First-principles data

PET-OMAD-S+D3(BJ) (machine-learned potential) gives InHF2 (P4/mmm) (-1.6% biaxial strain in the (001) plane) a volume per atom of 15.7 Å³ per atom.
SevenNet-l3i5 (machine-learned potential) gives Zr₂Au₃In₃ (Amm2, #38) a lowest optical-branch frequency at the BZ center (negative for an imaginary mode) of 17.55 cm^-1.
DFT (PBEsol) predicts that Mg₃Sb₂P₄ (P-43m, #215) (+3.6% biaxial strain parallel to (001)) has a D_calc of 3.126 g/cm³, a nearest-neighbor distance averaged over all atoms of 2.659 angstrom, a minimum distance from Sb to its nearest neighbors of 2.649 angstrom, a longest Sb–neighbour distance in the first coordination sphere of 2.695 angstrom and an εzz (z normal to the (001) plane) of -4.336 %.
DFT (PBEsol) gives γ-CuI (F-43m) (-2.25% biaxial strain in the (111) plane, other dimensions held) a lowest optical-branch frequency at the BZ center (negative for an imaginary mode) of 161.8 cm^-1, a mean clamped-ion dielectric constant of 6.760 and a static refractive index n(0) averaged over directions of 2.600. Measurements on unstrained CuI (F-43m) find a refractive index of 2.346 (at 589 nm, 298 K). Measurements on unstrained CuI (zincblende, F-43m) find an electronic permittivity of 5.5.
DFT (PBE) gives TaNbN2 (Imm2) (+1.5% biaxial strain in the (001) plane) a computed smallest direct gap of 0.546 eV.
revPBE predicts that β-SiC (remark: without LO-TO splitting) has a highest phonon wavenumber at q = 0 (without LO–TO splitting) of 763 cm^-1. Experimentally, SiC (F-43m) has a highest zone-centre phonon of 797.5 cm⁻¹ (3C (zinc blende), 292 K, FTIR reflectance).
SevenNet-0 (machine-learned potential) gives GaIn₇N₈ (Pmm2, #25) a θD^el of 373.4 K.
DFT (PBEsol) gives gamma''-NbNi3 (I4/mmm) an average DOS within approximately ±0.2 eV of the Fermi level of 0.440 states/eV per atom and a ⟨vF⟩ of 3.854 10⁵ m/s.
DFT (PBE) predicts that CuGaO₂ (P3m1, #156) (under 4 GPa pressure) has an a of 3.187 angstrom, a c of 5.469 angstrom, a D_calc of 5.706 g/cm³, a nearest-neighbor distance averaged over all atoms of 1.907 angstrom, a minimum distance from O to its nearest neighbors of 1.825 angstrom and a longest O–neighbour distance in the first coordination sphere of 2.018 angstrom. Experimentally, CuGaO2 (R-3m) at ambient pressure has a density of 6.034 g/cm³ (X-ray).
SevenNet-0 (machine-learned potential) predicts that TaB2 (P63/mmc) has a c44 of 94.52 GPa, an isotropic Poisson ratio (VRH) of 0.310, a polycrystalline P-wave velocity of 6.403 km s⁻¹, an isotropic aggregate VS of 3.357 km s⁻¹ and a θD^el of 521.2 K. Experimentally, TaB2 (P6/mmm) has a Debye temperature of 545 K.
DFT (PBEsol) gives LaYSc₂O₆ (P-3m1, #164) an a of 3.644 angstrom, a c of 12.20 angstrom, a D_calc of 4.898 g/cm³, a nearest-neighbor distance averaged over all atoms of 2.102 angstrom, a minimum distance from O to its nearest neighbors of 2.012 angstrom and a longest O–neighbour distance in the first coordination sphere of 2.104 angstrom.
DFT (PBE) predicts that Mn₃Co₃Pt₂ (P4mm, #99) (+1% biaxial strain parallel to (001)) (remark: not the ground state) has a spin polarization P close to the Fermi level of -38.53 %, a maximum atom-resolved spin moment of 3.498 Bohr magnetons and a ⟨σ∥⟩ (tension positive) of 1.363 GPa.